Sn4PbTe5 (space group I4) by HSE06 hybrid DFT (remark: without LO-TO splitting) -> highest-frequency Γ mode without LO–TO splitting 105 cm-1
V5Mo (space group P-3m1), +2.4% biaxial strain in the (0001) plane by optB88-vdW (remark: without LO-TO splitting) -> highest-frequency Γ mode without LO–TO splitting 268 cm-1
B11 TiAu (space group P4/nmm), +1.6% uniaxial strain along [001] by r2SCAN meta-GGA (remark: without LO-TO splitting) -> highest-frequency Γ mode without LO–TO splitting 285 cm-1
In3Al2P3As2 (space group R3m), under an applied pressure of 1.5 GPa by DFT (PBEsol) (remark: without LO-TO splitting) -> highest-frequency Γ mode without LO–TO splitting 440 cm-1
Ag2CdGeS4 (space group I-4), +2.25% biaxial strain in the (001) plane by r2SCAN meta-GGA (remark: without LO-TO splitting) -> highest-frequency Γ mode without LO–TO splitting 366 cm-1
YRhAgZn (space group F-43m) by SevenNet-0 (machine-learned potential) (remark: without LO-TO splitting) -> highest-frequency Γ mode without LO–TO splitting 154 cm-1
Sc2GeTe (space group R3m) by PET-MAD-S 1.6 (machine-learned potential) (remark: without LO-TO splitting) -> highest-frequency Γ mode without LO–TO splitting 236 cm-1
HgCd4STe4 (space group R3m), (0001) plane strained biaxially by +1.6% by GAM (remark: without LO-TO splitting) -> highest-frequency Γ mode without LO–TO splitting 234 cm-1
TiRuNiZn (space group Pmmm) by PET-OMat-S (machine-learned potential) (remark: without LO-TO splitting) -> highest-frequency Γ mode without LO–TO splitting 265 cm-1
CaLiYIn (space group F-43m) by HSE12s+SOC (remark: without LO-TO splitting) -> highest-frequency Γ mode without LO–TO splitting 266 cm-1
InAl2PAs2 (space group I-4m2) by DFT-LDA (remark: without LO-TO splitting) -> highest-frequency Γ mode without LO–TO splitting 404 cm-1
HfTa3Cr8 (space group P-4m2) by PET-OMat-S (machine-learned potential) (remark: without LO-TO splitting) -> highest-frequency Γ mode without LO–TO splitting 398 cm-1
Pd2Au2Al (space group I4/mmm) by DFT (PBEsol) (remark: without LO-TO splitting) -> highest-frequency Γ mode without LO–TO splitting 326 cm-1
ordered MgS0.5Te0.5 (space group P3m1), uniaxially strained by -2% along [0001] by r2SCAN meta-GGA (remark: without LO-TO splitting) -> highest-frequency Γ mode without LO–TO splitting 375 cm-1
SrMgPtGe2 (space group I-4m2), (001) plane strained biaxially by +2.25% by HSE06 hybrid DFT (remark: without LO-TO splitting) -> highest-frequency Γ mode without LO–TO splitting 278 cm-1
As4O7 (space group P-1) by r2SCAN meta-GGA (remark: without LO-TO splitting) -> highest-frequency Γ mode without LO–TO splitting 847 cm-1
3R-MoSe2 (space group R3m), uniaxially strained by +1.5% along [11-20] by r2SCAN+D3(BJ) (remark: without LO-TO splitting) -> highest-frequency Γ mode without LO–TO splitting 352 cm-1; vs observed: MoSe2 (2H, P63/mmc): highest zone-centre phonon 353 cm⁻¹ (few layers, film, 2 layers, 300 K, confocal Raman)
AgCuTl2S4 (space group I-4) by r2SCAN meta-GGA (remark: without LO-TO splitting) -> highest-frequency Γ mode without LO–TO splitting 279 cm-1
V2Os (space group P-3m1) by HSE06 hybrid DFT (remark: without LO-TO splitting) -> highest-frequency Γ mode without LO–TO splitting 316 cm-1
Mg3Y2La (space group P4/mmm) by DFT (PBEsol) (remark: without LO-TO splitting) -> highest-frequency Γ mode without LO–TO splitting 224 cm-1
ordered AlP0.25As0.75 (space group Amm2), under an applied pressure of 4 GPa by DFT (PBEsol) (remark: without LO-TO splitting) -> highest-frequency Γ mode without LO–TO splitting 428 cm-1
Ga3Al2PAs4 (space group R3m) by PBEsol0 (remark: without LO-TO splitting) -> highest-frequency Γ mode without LO–TO splitting 397 cm-1
SrGeAs2O8 (space group C2/m) by MACE-MPA-0 (machine-learned potential) (remark: without LO-TO splitting) -> highest-frequency Γ mode without LO–TO splitting 886 cm-1
BaAuIn5 (space group P4/mmm) by MACE-MPA-0 (machine-learned potential) (remark: without LO-TO splitting) -> highest-frequency Γ mode without LO–TO splitting 127 cm-1
MgCd2ZnO4 (space group R3m) by DFT (PBEsol) (remark: without LO-TO splitting) -> highest-frequency Γ mode without LO–TO splitting 589 cm-1
Y2RuPtZn (space group Imm2) by PET-OMat-S (machine-learned potential) (remark: without LO-TO splitting) -> highest-frequency Γ mode without LO–TO splitting 218 cm-1
AuCuGa2O4 (space group P-6m2) by r2SCAN meta-GGA (remark: without LO-TO splitting) -> highest-frequency Γ mode without LO–TO splitting 743 cm-1
TiMo3S6Te2 (space group P3m1), +3% biaxial strain parallel to (0001), zero out-of-plane strain by rVV10 (remark: without LO-TO splitting) -> highest-frequency Γ mode without LO–TO splitting 391 cm-1
NiRhF6 (space group R-3), -1.2% biaxial strain in the (0001) plane by DFT (PBEsol) (remark: without LO-TO splitting) -> highest-frequency Γ mode without LO–TO splitting 560 cm-1
CsRbHOCl (space group P1), (001) plane strained biaxially by +1.5% by MACE-MPA-0 (machine-learned potential) (remark: without LO-TO splitting) -> highest-frequency Γ mode without LO–TO splitting 3695 cm-1
TaSnSi2CGe3 (space group Cm) by r2SCAN meta-GGA (remark: without LO-TO splitting) -> highest-frequency Γ mode without LO–TO splitting 789 cm-1
TiWC (space group I41md) by SevenNet-l3i5 (machine-learned potential) (remark: doubtful: it relaxed to a cell whose proportions differ from the given one's by over 8%; without LO-TO splitting) -> highest-frequency Γ mode without LO–TO splitting 705 cm-1